Simulation summary

Cd4F6O [No. 137], neutral Cd vacancy (V_Cd), 44-atom cell by r2SCAN+D3(BJ) → calculated maximum gap around the Fermi energy 1.652 eV, calculated energy separation between the highest filled and lowest empty states 0.000 eV
CaO3Pd [No. 63], neutral Pd antisite on the Ca site (Pd_Ca), 30-atom cell by revTPSS → calculated maximum gap around the Fermi energy 0.311 eV, calculated energy separation between the highest filled and lowest empty states 0.311 eV
MgO8Sn3Zn [No. 8], neutral Sn self-interstitial (Sn_i), 26-atom cell by PBE0 → calculated maximum gap around the Fermi energy 2.761 eV, calculated energy separation between the highest filled and lowest empty states 2.761 eV
KLuO2 [No. 194], neutral H interstitial defect (H_i), 32-atom cell by HSE06 hybrid DFT → calculated maximum gap around the Fermi energy 3.896 eV, calculated energy separation between the highest filled and lowest empty states 0.684 eV, total magnetization of the cell 1 μ_B, max. atomic spin moment ms 0.097 μ_B
ordered Si0.5Ge0.25Sn0.25 [No. 24] by MS1 → calculated maximum gap around the Fermi energy 0.683 eV, calculated energy separation between the highest filled and lowest empty states 0.683 eV
AlK2NaP2 [No. 72], Ba substituting for K (Ba_K), 1 in 8 by DFT-LDA → calculated maximum gap around the Fermi energy 1.301 eV, calculated energy separation between the highest filled and lowest empty states 0.000 eV
LaCO [C2/m], Gd substituting for La, 1 in 8 by B3LYP → calculated maximum gap around the Fermi energy 5.006 eV, calculated energy separation between the highest filled and lowest empty states 5.006 eV, total magnetization of the cell 7 μ_B, max. atomic spin moment ms 6.934 μ_B
GaLiO8Rh4 [No. 216], neutral Ga antisite on the Rh site (Ga_Rh), 56-atom cell by HSE06 hybrid DFT → calculated maximum gap around the Fermi energy 2.650 eV, calculated energy separation between the highest filled and lowest empty states 2.650 eV
Al2Mg3Se6 [No. 146] by DD-r2SCANH → calculated maximum gap around the Fermi energy 3.820 eV, calculated energy separation between the highest filled and lowest empty states 3.820 eV
AlAsInSb [No. 156], neutral Al antisite on the As site (Al_As), 36-atom cell by HSE06 hybrid DFT (remark: doubtful: the moment doesn't fit the electron count, so bands are partly filled on this k-mesh) → calculated maximum gap around the Fermi energy 0.225 eV, calculated energy separation between the highest filled and lowest empty states 0.000 eV, total magnetization of the cell 1.5 μ_B, max. atomic spin moment ms 0.214 μ_B
AsCu3S4 [No. 31], B substituting for As (B_As), 1 in 4 by optB88-vdW → calculated maximum gap around the Fermi energy 1.095 eV, calculated energy separation between the highest filled and lowest empty states 0.000 eV; vs measured: undoped AsCu3S4 (Pmn21): band gap 1.24 eV
Ba2LaTaO6 [R-3], Hf substituting for La, 1 in 4 by OFR2 → calculated maximum gap around the Fermi energy 3.326 eV, calculated energy separation between the highest filled and lowest empty states 0.000 eV
CdZn7S6Se2 [P1], Te substituting for Se (next to 4 Zn), 1 in 4 by DD-RSH-CAM+SOC → calculated maximum gap around the Fermi energy 2.812 eV, calculated energy separation between the highest filled and lowest empty states 2.812 eV
HfO8Sn3 [No. 8] by N12-SX → calculated maximum gap around the Fermi energy 4.296 eV, calculated energy separation between the highest filled and lowest empty states 4.296 eV
Pb7Se4Te3 [Immm] by HSE06 hybrid DFT → calculated maximum gap around the Fermi energy 0.887 eV, calculated energy separation between the highest filled and lowest empty states 0.887 eV
calcium titanate-type magnesium aluminum oxide by M06-SX → calculated maximum gap around the Fermi energy 7.944 eV, calculated energy separation between the highest filled and lowest empty states 7.944 eV
GaHSiSr [No. 156], Sn substituting for Ga (Sn_Ga), 1 in 9 by DFT-LDA → calculated maximum gap around the Fermi energy 0.262 eV, calculated energy separation between the highest filled and lowest empty states 0.000 eV
Ca2Cl2NiO10Te4 [No. 2], neutral Te vacancy (V_Te) (3-fold site), 38-atom cell by M08-HX (remark: doubtful) → calculated maximum gap around the Fermi energy 4.383 eV
Cd3HgZn2S6 [P3m1] by HSE06 hybrid DFT → calculated maximum gap around the Fermi energy 1.827 eV, calculated energy separation between the highest filled and lowest empty states 1.827 eV
Ge2Pt5Si3Ti5 [No. 44] by HSE06 hybrid DFT → calculated maximum gap around the Fermi energy 1.663 eV, calculated energy separation between the highest filled and lowest empty states 1.663 eV
MnNa2Se4Si [No. 81], neutral Mn antisite on the Na site (Mn_Na) (site 3 of 3), 32-atom cell by optB86b-vdW (remark: doubtful: the moment doesn't fit the electron count, so bands are partly filled on this k-mesh) → calculated maximum gap around the Fermi energy 1.206 eV, calculated energy separation between the highest filled and lowest empty states 0.000 eV
tetragonal perovskite strontium hafnium oxide, Ta substituting for Sr (Ta_Sr), 1 in 8 by HSE06 hybrid DFT → calculated maximum gap around the Fermi energy 3.597 eV, calculated energy separation between the highest filled and lowest empty states 1.658 eV, total magnetization of the cell 3 μ_B, max. atomic spin moment ms 1.891 μ_B; vs measured: undoped SrHfO3 (cubic perovskite, Pm-3m): band gap 6.1 eV
Al5As3GaP3 [No. 6] by r2SCAN meta-GGA → calculated maximum gap around the Fermi energy 1.700 eV, calculated energy separation between the highest filled and lowest empty states 1.700 eV
Ge2Si3Sn [No. 8] by HSE06 hybrid DFT → calculated maximum gap around the Fermi energy 0.727 eV, calculated energy separation between the highest filled and lowest empty states 0.727 eV